Crystal	Symmetry	Theory	Remark	Result	experiment
rock-salt uranium monoxide	-	HSE06+D3	-	theoretical Eg 0.00 eV	-
beryllium	P6_3/mmc, #194	r2SCAN+D3	without LO-TO splitting	highest Γ-point phonon frequency 736 1/cm	-
cadmium antimonide	Pbca, #61	PBE+D3	-	mean atomic volume 28.6 Å^3/atom	volume 28.46 Å³/atom (diffraction)
magnesium bromide	P-3m1, #164	r²SCAN	-	mean atomic volume 27.8 Å^3/atom	-
Br6TeTl2	P4/mnc, #128	r²SCAN	-	heat of formation -0.70 eV per atom	-
AlB2-type manganese diboride	-	RPBE	in its own antiferromagnetic order	magnetic moment 0.00 μB/atom	saturation moment per atom 0.0833 μB (AlB2 type, bulk magnetic measurements)
CsCl-type cesium bromide	Pm-3m, #221	GGA-PBEsol	-	a 4.242 Å	a = 4.29 Å (CsCl type (B2), 298 K)
CsSbSe2	P2_1/c, #14	HSE06	-	theoretical smallest direct gap 2.15 eV	-
alpha-copper gallium oxide	-	r2SCAN+D4	-	a 2.954 Å; c 17.120 Å	a = 2.977, c = 17.171 Å (delafossite)
alpha-AgGaO2	R-3m	r2SCANh	-	theoretical smallest direct gap 3.23 eV	AgGaO2 (β, Pna21): band gap 2.1 eV
GaMo4S8	F-43m	LAK	-	heat of formation -0.94 eV per atom	-
Heusler Ni2SnTi	-	PET-OMat (a learned potential that was trained on PBE), at its own relaxed structure and not DFT's	-	heat of formation -0.45 eV per atom	formation enthalpy -187 kJ/mol (298 K, direct reaction calorimetry)